Calculated properties

LiNiPO4 [Pnma]
functional: r²SCAN+rVV10
bulk modulus: 116 GPa
expt.: bulk modulus = 94 GPa (powder, synchrotron XRD in a diamond anvil cell to 39.7 GPa)